DFT results

formula  symmetry  case  theory  remark  result  observed
MgZnSi  P-62m  -  LDA  -  N(E) within ~0.2 eV of EF 0.272 states/eV per atom  -
orthorhombic NbPt  Amm2, #38  -  PBEsol  -  volume per atom 16.1 Å3/atom  -
tetragonal Hf2Ge  I4/mcm, #140  -2% isotropic strain within the (001) plane  PBEsol  -  N(E) within ~0.2 eV of EF 0.455 states/eV per atom; average in-plane stress (tensile positive) -6.375 GPa  -
orthorhombic MnPd2PtO6  Cmmm, #65  -0.75% isotropic strain within the (001) plane  r²SCAN  -  magnetization M 0.47 μB/atom  -
NiCu  I41/amd  -  MS1  -  N(E) within ~0.2 eV of EF 1.347 states/eV per atom; average Fermi velocity 1.752 10⁵ m/s  -
Pd4AuIn  C2/m  at 12 GPa  r²SCAN  without LO-TO splitting  highest optical phonon frequency at Γ 225 cm^-1  -
CsIO3  R3m  -  PBEsol  -  formation energy -1.08 eV/atom  CsIO3 (phase not stated): formation enthalpy -526.3 kJ/mol (298 K)
tetragonal ZrHfNi2Ge4  P4mm, #99  -  PBEsol+DMFT  -  largest long-lived d-shell local moment in the paramagnetic state 0.093 μ_B; largest instantaneous d-electron local moment 0.994 μ_B; mass enhancement m*/m 1.176  -
monoclinic MoP4  C2/m, #12  -  HSE06  -  N(E) within ~0.2 eV of EF 0.182 states/eV per atom  -
Pd2AuAl3  P4/mmm  on the lattice of Pd2NiAl3  HSE12s  -  N(E) within ~0.2 eV of EF 0.201 states/eV per atom  -
Cu3Si2  R-3m  +2.25% shear strain between [0001] and [1-100]  r²SCAN  -  lowest Γ-point phonon frequency excluding acoustic modes (imaginary reported as negative) 82.71 cm^-1  -
Be3ZnS2Se2  R3m  -4.5% biaxial strain in the (0001) plane  B1WC  -  calculated bandgap energy 1.90 eV  -
orthorhombic Y2RuPdZn  Imm2, #44  -  PET-OMat-S (machine-learned potential)  -  lowest Γ-point phonon frequency excluding acoustic modes (imaginary reported as negative) 101.8 cm^-1  -
TiO2(B)  C2/m  +1.5% uniaxial strain along [001]  r²SCAN  -  calculated minimum direct band gap 3.398 eV  unstrained TiO2 (anatase, I41/amd): smallest direct gap 3.98 eV (experiment quoted from earlier work)
VNb2  Cmmm  -  PET-MAD-S 1.6 (machine-learned potential)  -  bulk modulus K 136 GPa  -
orthorhombic NiAu2CuSn2  Immm, #71  ε_[001] = +1.5%, uniaxial  r²SCAN  -  volume per atom 17.7 Å3/atom  -
orthorhombic SiSSe  Ima2, #46  +2% isotropic strain within the (010) plane  B1WC  -  calculated bandgap energy 3.58 eV  -
TlCu3O2  P2  at 20 GPa  PBEsol  -  volume per atom 11.6 Å3/atom  -
cubic Li2O  Fm-3m, #225  -4.5% isotropic strain within the (110) plane  PBEsol  -  elastic strain energy 23.70 meV per atom; average in-plane stress (tensile positive) -10.61 GPa  -
Rh2Al2Sn  P-3m1  -  PET-OMat-S (machine-learned potential)  -  formation energy -0.63 eV/atom  -
monoclinic Al2Cu2S2TeSe  Cm, #8  keeping the Sc2Cu2S2TeSe lattice  MACE-MPA-0 (machine-learned potential)  without LO-TO splitting  highest optical phonon frequency at Γ 363 cm^-1  -
AgIn2NiBiSb  C2  at 2 GPa  r²SCAN  -  volume per atom 21.4 Å3/atom  -
orthorhombic Ba2CuO3  Immm, #71  -0.75% isotropic strain within the (001) plane  r²SCAN  -  longest center-to-vertex distance in the O coordination polyhedron 2.043 Å; relative change in the (001) interplanar spacing 0.593 %  -
cubic MgScNi4  F-43m, #216  -  vdW-DF-C09  -  volume per atom 12.8 Å3/atom  -